Computed values

PBE0 gives L12 ZrRh3 a formation enthalpy of -0.92 eV per atom. optB88-vdW gives α-germanium selenide [#62] a calculated direct gap Eg^dir of 1.00 eV. Measurements on it find a smallest direct gap of 1.15 eV (single crystal, room-temperature absorption). DFT-HSE06 gives hexagonal Ti3GeC2 [#194] a total magnetic moment per atom of 0.00 Bohr magnetons per atom. r2SCAN+D4 gives monoclinic tungsten dioxide a unit cell dimension a of 5.552 Å, a unit-cell parameter b of 4.904 Å, a unit cell dimension c of 5.662 Å and a β angle of 120.77 deg. In the lab, it shows a = 4.86, c = 2.77 Å (distorted rutile, rutile-type subcell of distorted structure, on the paper's own axes). DFT-HSE06 gives zircon-type holmium phosphate a C33 of 390 GPa, a C44 of 78.9 GPa and a C66 of 20.2 GPa. rev-vdW-DF2 gives zircon-type terbium vanadate (remark: 4f levels left out) a calculated E_gap of 2.89 eV. CAM-B3LYP predicts that orthorhombic LuFeO3 [Pnma] (on the r2SCAN+U structure) has a calculated E_gap of 6.78 eV. Experimentally, LuFeO3 (Pnma) has an optical gap of 2.06 eV (orthorhombic perovskite, powder, direct-transition Tauc fit, UV-vis absorbance). DFT-PBEsol gives Cs2Cd3Te4 [Ibam] a calculated direct gap Eg^dir of 1.57 eV. Experiment gives it a band gap of 2.45 eV (single crystal, direct, undoped).